DFT (LDA) gives In incorporated on the Sc sublattice (InSc) (site 1 of 2) in YSc4AlN6 (space group Pmmm) (1 in 8) (remark: doubtful: it includes the strain energy of another functional's geometry) a substitution energy of 4.73 eV. PET-OMat-S (machine-learned potential) predicts that RuPd2Pt6 (space group Immm) has a volume of 15.3 Å³ per atom. DFT-PBEsol gives C15 Laves phase TaV2 a density of states within about 0.4 eV of the Fermi level of 1.320 states/eV per atom. DFT-PBEsol predicts that Sc substituting for Fe in FeSi2 (space group P4/mmm) (25% Sc) has a lattice constant a of 2.835 Å, a lattice constant c of 5.190 Å, a mean distance from the doped site to its 8 nearest neighbours of 2.577 Å and a change in volume per atom of 14.09 %. DFT (LDA) predicts that Ga4AlAs4Sb (11-20) (space group R3m) (8.1 Å film) (remark: doubtful: it includes the strain energy of another functional's geometry) has a surface energy of 0.75 J/m². BEEF-vdW predicts that N incorporated on the S sublattice (NS) (site 8 of 8) in Hf2ZrTiS8 (space group P1) (1 in 16) (remark: doubtful: it includes the strain energy of another functional's geometry) has a substitution energy of 1.71 eV. r2SCAN+D3(BJ) predicts that Sb incorporated on the Te sublattice (SbTe) (site 1 of 4) in In8Te4Se3S (space group P3m1) (1 in 12) has a lattice constant a of 4.165 Å, a lattice constant c of 34.12 Å, a mean distance from the doped site to its 3 nearest neighbours of 2.782 Å and a change in volume per atom of -0.533 %. DFT (LDA) gives Ge incorporated on the In sublattice (GeIn) (site 1 of 5) in In5GaPSb5 (space group Cm) (1 in 15) (remark: doubtful: it includes the strain energy of another functional's geometry) a substitution energy of 0.78 eV. PBEsol+DMFT gives Mg2FeGa3 (110) (space group Cmcm) (9.0 Å film) a largest lasting moment of a d shell in the paramagnet of 1.562 μB, a largest instantaneous moment of a d shell of 2.179 μB and a mass enhancement of the quasiparticles of 2.390. SevenNet-0 (machine-learned potential) gives Ge incorporated on the Ga sublattice (GeGa) in ScPtGa (space group P31m) (1 in 9) a substitution energy of 0.01 eV. DFT-PBEsol predicts that Ta2Mo (110) (space group I4/mmm) (9.1 Å film) has a surface energy of 2.79 J/m². DFT-r2SCAN gives Ru3CuAl4 (space group Pmmm) a lattice constant a of 3.058 Å, a lattice constant b of 4.130 Å and a lattice constant c of 8.333 Å. DFT-r2SCAN gives TaNb2VN4 (space group P-6m2) a density of states within about 0.2 eV of the Fermi level of 0.105 states/eV per atom. DFT-PBEsol gives Rh incorporated on the Fe sublattice (RhFe) in L12 Ni3Fe (1 in 8) a density of states within about 0.4 eV of the Fermi level of 0.984 states/eV per atom, a spin polarisation near the Fermi level of -53.08 %, a net spin moment of the cell of 34.74 μB and a largest spin moment on one atom of 2.909 μB. PET-OMAD-S (machine-learned potential) gives a neutral Mg monovacancy (VMg) (site 2 of 2) in Mg2Cd3HgTe6 (space group P3m1) (36-atom cell, from the pure elements) a formation energy of 3.34 eV. HSE06+D3(BJ) predicts that a nanosheet of Pd5BiSe2 (space group I4/mmm) (2 layers) (remark: doubtful) has a density of states within about 0.2 eV of the Fermi level of 0.398 states/eV per atom. DFT-PBEsol predicts that the (11-20) surface of UAuSn (space group P63/mmc) (5.0 Å film) has a surface energy of 1.05 J/m². DFT-r2SCAN gives Cs2KNiF6 (110) (space group Fm-3m) (6.3 Å film) a net magnetic moment of 0.10 μB per atom. DFT-PBEsol gives LiLa2RuO6 (space group P21/c) (remark: not the ground state) a largest spin moment on one atom of 1.592 μB. Experimentally, it has an ordered moment of 2.2 μB (powder, for Ru, neutron diffraction). DFT-PBEsol predicts that a (100) film of ScGeO (about 7 Å thick (on the ordered crystal's own axes), with La for the outermost Sc) has a mean distance to the nearest neighbour of 2.228 Å, a height between the outermost atoms of 6.135 Å and a distance from a replaced site to the nearest atom of the rest of the film of 2.214 Å. SG4 gives neutral Ga on the P site (GaP) (site 1 of 2) in Ga3Al3N4P2 (space group P3m1) (36-atom cell) a density of states within about 0.4 eV of the Fermi level of 0.091 states/eV per atom. r2SCAN+SOC gives Lu incorporated on the Au sublattice (Lu_Au) in A15 V3Au (25% Lu) a density of states within about 0.4 eV of the Fermi level of 1.220 states/eV per atom. MACE-MPA-0 (machine-learned potential) gives neutral Cu on the Ir site (CuIr) in MgSc4Ir2Cu (space group R-3m) (32-atom cell, from the pure elements) a formation energy of 1.70 eV. PET-OMAD-S (machine-learned potential) predicts that Sb substituting for As in InB2P2As (space group P3m1) (1 in 4) has a substitution energy of 0.73 eV. BEEF-vdW gives VMoAs4 (space group Cm) (remark: doubtful: it includes the strain energy of another functional's geometry) a formation energy of -0.26 eV per atom. DFT-PBEsol gives Pb incorporated on the Mg sublattice (PbMg) in cubic rubidium magnesium trichloride (1 in 7) a substitution energy of 2.72 eV. HSEsol gives CaRuBN (space group P4/nmm) a density of states within about 0.2 eV of the Fermi level of 0.402 states/eV per atom. DFT (LDA) predicts that Mn2Fe3 (space group C2/m) has a density of states within about 0.2 eV of the Fermi level of 1.128 states/eV per atom, a spin polarisation near the Fermi level of 49.41 % and a largest spin moment on one atom of 2.267 μB. HSEsol predicts that Y8FeGa2 (110) (space group C2/m) (14.3 Å film) has a calculated band gap of 0.00 eV. DFT-r2SCAN predicts that Sc3Fe2Cu (space group P4/mmm) has a calculated band gap of 0.00 eV. DFT-HSE06 gives a neutral In monovacancy (VIn) in InGa3As4 (space group P3m1) (32-atom cell) a calculated gap between filled and empty levels of 0.000 eV. PET-OMAD-S (machine-learned potential) predicts that SrMg2AuGa (space group I4mm) has an elastic constant C44 of 22.90 GPa, a Poisson's ratio (Hill average) of 0.344, a longitudinal speed of sound in a polycrystal of 3.431 km/s, a transverse speed of sound in a polycrystal of 1.673 km/s and an elastic Debye temperature of 195.8 K.